First-principles data

r2SCAN+U predicts that Ca3CoRhO6 (#15) (remark: the magnetic order is undecided) has a magnetic moment per atom of 0.00 μB per atom. In the lab, Ca3CoRhO6 (R-3c) shows a saturation moment per atom of 0.3636 μB (in a saturating field, field-induced saturation magnetisation). r2SCAN meta-GGA predicts that Mg3InGaO6 (R3m) has a ρ of 4.55 g/cm3, a signed distance to the hull of all other phases (positive above) of 50 meV per atom and an energy of cohesion of 4.97 eV atom⁻¹. r2SCAN+U predicts that K2Ni2(SeO3)3 (#160) has a formation energy from the elements of -1.33 eV atom⁻¹. r2SCAN meta-GGA gives LiMn2Ge (#225) a magnetic moment per atom of 0.00 μB per atom. r2SCAN+U predicts that wolframite-type FeVO4 (P2/c) has a formation energy from the elements of -2.04 eV atom⁻¹. When FeVO4 (P-1) is measured, the formation enthalpy is -277.72 kcal/mol, or -2.0072 eV/atom (298 K). HSE06 hybrid DFT gives Sr3Al2P4 (#15) a formation energy from the elements of -1.13 eV atom⁻¹. r2SCAN meta-GGA predicts that HfMnSb2 (#164) has a mean atomic volume of 23.4 Å³/atom. a test of r2SCAN+U's magnetic order (no splitting calculated) predicts that NiMn2O6 (#136) has an average altermagnetic spin splitting (HSE06) of 0.000 eV. r2SCAN meta-GGA predicts that PdIn (#221) (remark: metallic, and in good metals electrons carry most of the heat) has an electronic part of the thermal conductivity at 300 K derived from the electrical resistivity via the W–F law of 71.00 W/m-K, a Debye velocity vD of 2.02 km/s, a maximum speed of sound in any direction of 4.47 km/s, a min. single-crystal sound speed (all directions) of 1.25 km/s, a polycrystalline acoustic impedance of 43.6 MRayl and a minimum lattice thermal conductivity at 300 K (Cahill model) of 0.61 W/m-K. r2SCAN+U gives CoO (#194) a formation energy from the elements of -1.20 eV atom⁻¹. Measurements on CoO (cubic, Fm-3m) find a formation enthalpy of -239.3 kJ/mol (298 K). HSE06 hybrid DFT gives RbPO3 (#14) a calculated minimum direct band gap of 7.15 eV. r2SCAN+rVV10 predicts that Cs2AuBr4 (#65) has a mean atomic volume of 37.7 Å³/atom. r2SCAN meta-GGA predicts that GdIr4B (Cmmm) has a formation energy from the elements of -0.58 eV atom⁻¹. r2SCAN meta-GGA predicts that Rh3Ge (#221) has a formation energy from the elements of -0.20 eV atom⁻¹. r2SCAN meta-GGA predicts that HfNbF3 (Pmmm) has a magnetic moment per atom of 0.00 μB per atom. r2SCAN meta-GGA predicts that LaGdAu (#107) has a magnetic moment per atom of 2.90 μB per atom. HSE06 hybrid DFT gives CsTlTe2 (I4/mcm) a calculated band gap of 1.13 eV. r2SCAN meta-GGA gives YbNiBeSi2 (I-4m2) a modulus of elasticity in shear of 77 GPa and an elastic modulus (E) of 189 GPa. r2SCAN+rVV10 predicts that beta-PdCl2 has a calculated band gap of 1.32 eV. r2SCAN+rVV10 gives Ba2Lu2S5 (#36) a ρ of 5.46 g/cm3, a signed distance to the hull of all other phases (positive above) of 78 meV per atom and an energy of cohesion of 5.60 eV atom⁻¹. r2SCAN+rVV10 predicts that Na2TlVO4 (#121) has a calculated band gap of 3.48 eV. r2SCAN+rVV10 predicts that Mg2PtBr2 (#164) has a magnetic moment per atom of 0.00 μB per atom. r2SCAN+rVV10 predicts that Sc3CNF2 (#11) has a magnetic moment per atom of 0.00 μB per atom. DD-RSH-CAM with spin-orbit coupling gives Ca3AsCl3 (#221) a calculated band gap of 3.59 eV.